First-principles data

Crystal	Space group	System	Theory	Remark	Result	experiment
BaLiAgGa	P2/m	1 + 1 superlattice	PBEsol	-	average DOS within approximately ±0.4 eV of the Fermi level 0.613 states/eV per atom	-
HfZrFeNi	Amm2	-	HSE06	-	average DOS within approximately ±0.4 eV of the Fermi level 0.560 states/eV per atom	-
Ir2Sn2SeS	No. 7	superlattice, 2/2 stacking	evGW@r2SCAN	-	computed VBM–CBM gap 1.16 eV	-
Y2Hf4C3N3	No. 10	superlattice, 1/1 stacking	AM05	-	computed VBM–CBM gap 0.00 eV	-
SrZrN2	No. 166	-	r2SCAN	-	direction-averaged hole mass m_h (harmonic mean) 0.425 mₑ	-
MgPt2In	P4/mmm	-	MACE-MPA-0 (machine-learned potential)	-	formation enthalpy -0.68 eV atom⁻¹	-
ordered Al0.5Ga0.5N	No. 160	superlattice, 1/1 stacking	DD-r2SCANH	-	computed VBM–CBM gap 4.62 eV	-
SrMg3Ag2	No. 191	-	HSE06	doubtful: it includes the strain energy of another functional's geometry	formation enthalpy -0.19 eV atom⁻¹	-
rhombohedral KNbO3	R3m	-	r2SCAN	-	mean atomic volume 13.0 Å3/atom	KNbO3 (P4mm): volume = 12.98 Å³/atom (diffraction)
ordered Ba0.5Sr0.5Pb2	No. 10	superlattice, 1/1 stacking	MS2	doubtful: it includes the strain energy of another functional's geometry	formation enthalpy -0.47 eV atom⁻¹	-
La2CuAuIn2Ga4	No. 25	superlattice, 1/1 stacking	optPBE-vdW	-	average DOS within approximately ±0.4 eV of the Fermi level 0.338 states/eV per atom	-
CuAgAlFeS4	No. 82	superlattice, 1/1 stacking	SevenNet-l3i5 (machine-learned potential)	not the ground state	bulk modulus K 64 GPa	-
BaCuSi2	No. 63	-	PBEsol	-	average DOS within approximately ±0.4 eV of the Fermi level 0.443 states/eV per atom	-
NaNbO3	P4mm	-	HSE06	-	median photon energy hν for optical transitions 7.930 eV	-
ordered PbSe0.5S0.5	No. 123	superlattice, 1/1 stacking	HSE06	-	mean atomic volume 28.0 Å3/atom	-
CrMoB	P4/mbm	1 + 1 superlattice	optB88-vdW	-	average DOS within approximately ±0.4 eV of the Fermi level 0.779 states/eV per atom	-